Computed values

Compound  Space group  System  lab value  Functional  Result
Au3GaTe4  I-42m  -  -  r2SCAN  lattice constant a 6.181 Å; lattice constant c 12.54 Å; density 8.114 g/cm³; mean distance to the nearest neighbour 2.672 Å; mean distance from Te to its 4 nearest neighbours 2.690 Å
SrRhNiSb2  P4/nmm  -  -  r2SCAN  lattice constant a 4.523 Å; lattice constant c 10.36 Å; density 7.720 g/cm³; mean distance to the nearest neighbour 2.749 Å; mean distance from Sb to its 4 nearest neighbours 2.604 Å
AlB2-type TaB2  -  -  a = 3.088, c = 3.226 Å (hexagonal), density 12.54 g/cm³ (hexagonal, theoretical density)  r2SCAN  lattice constant a 3.091 Å; lattice constant c 3.304 Å; density 12.30 g/cm³; mean distance to the nearest neighbour 2.000 Å; mean distance from Ta to its 12 nearest neighbours 2.432 Å
InSb2Se  -  sheet  -  r2SCAN+D3(BJ)  lattice constant a 4.055 Å; mean distance to the nearest neighbour 2.768 Å; height between the outermost atoms 5.259 Å
NbCoSi  F-43m  -  -  HSE06  lattice constant a 5.559 Å; density 6.958 g/cm³; mean distance to the nearest neighbour 2.407 Å; mean distance from Co to its 8 nearest neighbours 2.407 Å
ordered Mg0.5Zn1.5CoSi  P3m1  -  -  r2SCAN  lattice constant a 3.898 Å; lattice constant c 8.185 Å; density 6.082 g/cm³; mean distance to the nearest neighbour 2.416 Å; mean distance from Si to its 3 nearest neighbours 2.251 Å
ordered InSe0.5S0.5  -  two-dimensional (2D) nanosheet  -  r2SCAN+D3(BJ)  lattice constant a 3.939 Å; mean distance to the nearest neighbour 2.584 Å; height between the outermost atoms 5.238 Å
Ti2Ta2GeSi  P4mm  -  -  r2SCAN  lattice constant a 3.616 Å; lattice constant c 7.277 Å; density 9.745 g/cm³; mean distance to the nearest neighbour 2.613 Å; mean distance from Ta to its 5 nearest neighbours 2.669 Å
ordered In0.5Ga0.5Se  -  two-dimensional (2D) nanosheet, bilayer, 180° twist, Se on top of Se  -  r2SCAN+D3(BJ)  lattice constant a 3.874 Å; mean distance to the nearest neighbour 2.555 Å; height between the outermost atoms 14.03 Å; spacing of the two layers' centres 8.950 Å
ZrPd2Ga  P63/mmc  -  -  r2SCAN  lattice constant a 4.293 Å; lattice constant c 8.558 Å; density 9.087 g/cm³; mean distance to the nearest neighbour 2.652 Å; mean distance from Ga to its 6 nearest neighbours 2.587 Å
GaTeSiAs  -  two-dimensional (2D) nanosheet, 180°-twisted bilayer, Te-on-Si stacking  -  HSE06+D3  lattice constant a 3.848 Å; mean distance to the nearest neighbour 2.453 Å; height between the outermost atoms 13.06 Å; spacing of the two layers' centres 8.302 Å
Zr6Ge2N  P-31m  -  -  r2SCAN  lattice constant a 6.256 Å; lattice constant c 5.442 Å; density 6.361 g/cm³; mean distance to the nearest neighbour 2.414 Å; mean distance from Zr to its 3 nearest neighbours 2.542 Å
CrAu5  Cmmm  -  -  r2SCAN  lattice constant a 4.112 Å; lattice constant b 12.38 Å; lattice constant c 4.069 Å; density 16.63 g/cm³; mean distance to the nearest neighbour 2.871 Å; mean distance from Cr to its 12 nearest neighbours 2.883 Å
AgCu  Cmmm  -  AgCu (amorphous): density 9.75 g/cm³ (metallic glass)  PBEsol  lattice constant a 5.659 Å; lattice constant b 14.21 Å; lattice constant c 2.797 Å; density 10.13 g/cm³; mean distance to the nearest neighbour 2.570 Å; mean distance from Cu to its 11 nearest neighbours 2.633 Å
Ca2GeSiN4  I-4  -  -  HSE06  lattice constant a 5.314 Å; lattice constant c 7.113 Å; density 3.918 g/cm³; mean distance to the nearest neighbour 1.933 Å; mean distance from Ca to its 4 nearest neighbours 2.422 Å
Mg4CoCu3  P4/mmm  -  -  PBEsol  lattice constant a 4.371 Å; lattice constant c 6.139 Å; density 4.910 g/cm³; mean distance to the nearest neighbour 2.662 Å; mean distance from Mg to its 14 nearest neighbours 2.848 Å
Rh3Pt  I4/mmm  -  -  r2SCAN  lattice constant a 3.837 Å; lattice constant c 7.687 Å; density 14.78 g/cm³; mean distance to the nearest neighbour 2.713 Å; mean distance from Pt to its 12 nearest neighbours 2.715 Å
Ir2CoNi  I-4m2  -  -  r2SCAN  lattice constant a 3.621 Å; lattice constant c 7.491 Å; density 16.98 g/cm³; mean distance to the nearest neighbour 2.561 Å; mean distance from Co to its 12 nearest neighbours 2.590 Å
SiS2  -  two-dimensional (2D) nanosheet, 2L, parallel orientation, S eclipsing S  -  HSE06+D3  lattice constant a 3.257 Å; mean distance to the nearest neighbour 2.289 Å; height between the outermost atoms 9.046 Å; spacing of the two layers' centres 6.437 Å
Hf2GaC  R-3m  -  -  r2SCAN  lattice constant a 3.278 Å; lattice constant c 20.80 Å; density 11.30 g/cm³; mean distance to the nearest neighbour 2.429 Å; mean distance from Ga to its 12 nearest neighbours 3.096 Å
A15 V3Ir  -  -  a = 4.788 Å (A15)  PBEsol  lattice constant a 4.728 Å; density 10.84 g/cm³; mean distance to the nearest neighbour 2.434 Å; mean distance from Ir to its 12 nearest neighbours 2.643 Å
KCuC2  P42/mmc  -  a = 4.908 Å (X-ray powder diffraction)  HSE06  lattice constant a 4.924 Å; lattice constant c 7.798 Å; density 2.225 g/cm³; mean distance to the nearest neighbour 1.881 Å; mean distance from K to its 8 nearest neighbours 3.201 Å
HfSSe  -  two-dimensional (2D) nanosheet  -  r2SCAN+D3(BJ)  lattice constant a 3.688 Å; mean distance to the nearest neighbour 2.580 Å; height between the outermost atoms 2.983 Å
scheelite-type ZrGeO4  -  -  a = 4.87, c = 10.57 Å (scheelite type)  r2SCAN  lattice constant a 4.879 Å; lattice constant c 10.59 Å; density 6.004 g/cm³; mean distance to the nearest neighbour 1.837 Å